{"formula": "orthorhombic NbTi2VSi4", "sg": "No. 47", "xc": "DFT (PBEsol)", "DOS within ~0.2 eV of EF [states/eV per atom]": 0.606}
{"formula": "Pt2Mo-type VNi2", "case": "+3% [100] uniaxial strain", "xc": "DFT (PBEsol)", "volume [Å3/atom]": 11.1, "experiment": "unstrained VNi2 (Immm): volume = 11.57 Å³/atom (diffraction)"}